Calculated properties

## Li15CuAl16O32 [P2]
DFT-HSE06 results
heat of formation: -2.79 eV atom⁻¹

## B2 Ba1 Hf1 O6 [R-3, No. 148]
G0W0@r2SCAN results
calculated E_g^QP (G₀W₀): 7.73 eV

## Be1 Bi18 C1 In4 Zr30 [P-31m, No. 162], (10-10) surface
DFT-r2SCAN results
specific surface energy: 0.97 J m⁻²

## Co1 Ga2 Mg2 [I4/mmm, No. 139]
DFT-r2SCAN results
magnetization M: 0.21 μ_B/atom

## KTi4GeO2Te2 [P4mm], (001) surface
DFT-r2SCAN results
remark: on the K side of (001), next to Ge and K
E_a(H2(g) dissociative adsorption, r2SCAN): 0.55 eV
H2 dissociation TS energy (r2SCAN): 0.55 eV

## HfV4O12 [R-3], elements: metals
DFT-HSE06 results
lowest E_f (antisite pair): 0.47 eV

## Al2 Mg1 N4 Si1 [I-42m, No. 121], interstitial sodium atom (Na(i))
a hydrogen-like model (on r2SCAN's band mass) results
remark: a hydrogen-like estimate
depth of the donor charge transition level from the CBM: 0.08 eV
distance of the deepest charge transition level from the closer band edge: 0.08 eV

## B5 Hf2 Li1 Mg1 [R-3m, No. 166]
DFT-r2SCAN results
shear modulus: 81 GPa
tensile modulus: 189 GPa

## Ca1 La1 Li1 O6 W1 [P-1, No. 2]
DFT-r2SCAN results
bulk modulus K: 101 GPa

## Mn4Co3 [R-3]
DFT-r2SCAN results
magnetization M: 1.87 μ_B/atom

## Al1 As2 Cu1 Rb2 [Ibam, No. 72]
DFT-HSE06 results
calculated lowest direct bandgap: 1.38 eV
calculated band gap in the presence of spin-orbit coupling: 1.31 eV

## Ca1 Sn1 [Cmcm, No. 63], (101) surface
DFT-r2SCAN results
E_vac − E_F: 3.77 eV

## Ba6Al12O23(O2) [C2]
DFT-r2SCAN results
volume: 14.8 Å3/atom

## Mg3 Sc4 Si2 [P2/m, No. 10]
DFT-r2SCAN results
remark: the magnetic order is undecided
largest atom-resolved magnetic moment: 0.06 Bohr magnetons
net magnetization: 0.01 T
magnitude of the spin polarisation P at the Fermi energy: 2 %

## Ni3 Ta1 [Pmmn, No. 59], interstitial hydrogen atom (H(i))
DFT-r2SCAN results
binding energy of a single interstitial H atom: -0.10 eV
change in cell volume induced by one extra hydrogen atom: 2.2 Å^3
change in the cell's net magnetic moment due to a single hydrogen interstitial: 0.00 Bohr magnetons

## Co8 Ga3 Li3 Sn5 Ta8 [R3m, No. 160], (10-17) surface, spin-restricted
DFT-r2SCAN results
remark: may be polar
specific surface energy: 2.32 J m⁻²

## Ge1 Na1 Se5 Sr5 [Pm, No. 6]
DFT-HSE06 results
calculated lowest direct bandgap: 2.11 eV
calculated band gap in the presence of spin-orbit coupling: 2.04 eV

## MgTa2O6 [P42/mnm]
DFT-r2SCAN results
volume: 11.4 Å3/atom
experimental value: volume 11.38 Å³/atom (diffraction)

## ordered In0.5Ga0.5N [Pna21, No. 33]
DFT-r2SCAN results
shear modulus: 80 GPa
tensile modulus: 208 GPa

## Hf1 O8 Sr6 [Fm-3m, No. 225]
SCAN results
heat of formation: -3.18 eV atom⁻¹

## Ga13Al14Ge2As27 [R3]
r2SCANh results
magnetization M: 0.00 μ_B/atom

## Hf8 N27 Nb6 Zr13 [Fm-3m, No. 225]
DFT-r2SCAN results
volume: 11.6 Å3/atom

## NaNbMo2S6 [P-3]
DFT-HSE06 results
calculated lowest direct bandgap: 1.03 eV
calculated band gap in the presence of spin-orbit coupling: 1.02 eV

## AlTaN2 [P3m1], (0001) surface
DFT-r2SCAN results
specific surface energy: 1.67 J m⁻²

## B7 Ir3 N7 Pt3 Rb2 Te12 Tl1 [P3, No. 143]
DFT-HSE06 results
calculated lowest direct bandgap: 0.44 eV

## Ba2 N9 Zr6 [P-31m, No. 162], (0001) surface
DFT-r2SCAN results
E_vac − E_F: 2.56 eV

## Cd1 Ga4 S7 [C2, No. 5], substitutional phosphorus impurity at the sulfur site (P(S))
the study of a defect (r2SCAN, against HSE06's band edges) results
defect formation energy at mid-gap under the most favorable growth conditions: 1.03 eV

## CaBiN [Cmcm]
r2SCAN+rVV10 results
magnetization M: 0.00 μ_B/atom

## Co2 Ir3 [R-3m, No. 166], (0001) surface
DFT-r2SCAN results
r²SCAN ΔE_ads(F): 0.51 eV

## SiI2 [Pnma], (101) surface
r2SCAN+rVV10 results
specific surface energy: 0.12 J m⁻²

## Ca3(BO3)2 [R-3c], (0001) surface
DFT-r2SCAN results
specific surface energy: 0.68 J m⁻²

## Hf1 Ni15 O56 Y16 [R-3m, No. 166]
r2SCAN+U results
magnetization M: 0.00 μ_B/atom